DFT results

Crystal & Space group & System & Method & Remark & Result & expt. \\
\hline
Cs$_{4}$TlICl$_{4}$ & I4/m, #87 & - & DFT-PBEsol & - & bulk modulus 14 GPa & - \\
SnPbTi2O6 & I4mm & - & DFT-PBEsol & doubtful: two programs disagree under PBEsol & mean lattice thermal conductivity at 300 K 3.292 W/(m K); lattice thermal conductivity across the c axis at 300 K 3.897 W/(m K); mean lattice thermal conductivity at 300 K with a single isotope of each element 3.302 W/(m K) & - \\
hexagonal MnCoGe & - & +2.4% isotropic strain within the (10$\bar{1}$0) plane & PBEsol+SOC & - & density of states within about 0.2 eV of the Fermi level 0.876 states/eV per atom; largest spin moment on one atom 3.087 μB; largest orbital moment on one atom, in size 0.018 μB & MnCoGe (hexagonal Ni2In-type, P63/mmc): ordered moment 2.4 μB (for Mn, NMR) \\
kesterite Cu$_{2}$ZnSnSe$_{4}$ & - & - & PET-MAD-S 1.6 (machine-learned potential) & - & volume 23.2 Å³/atom & Cu2ZnSnSe4 (I-42m): volume 22.93 Å³/atom (diffraction) \\
KAlSe$_{2}$ & R$\bar{3}$m, #166 & - & BEEF-vdW & - & elastic constant C13 19.56 GPa; elastic constant C33 82.20 GPa; elastic constant C44 23.88 GPa; Poisson's ratio (Hill average) 0.254; longitudinal speed of sound in a polycrystal 4.508 km/s; transverse speed of sound in a polycrystal 2.588 km/s & - \\
YZnP & P$\bar{6}$m2, #187 & - & HISS & - & volume 18.3 Å³/atom & - \\
Na$_{4}$BaBi$_{2}$ & R$\bar{3}$m, #166 & - & PBEsol+D3(BJ) & - & formation energy -0.58 eV/atom & - \\
Sc2Co3Ga & R-3m & +1% uniaxial strain along [1-100] & DFT (LDA) & - & density of states within about 0.2 eV of the Fermi level 1.104 states/eV per atom; energy relative to the unstrained cell 0.609 meV/atom; uniaxial stress, positive in tension 1.959 GPa & - \\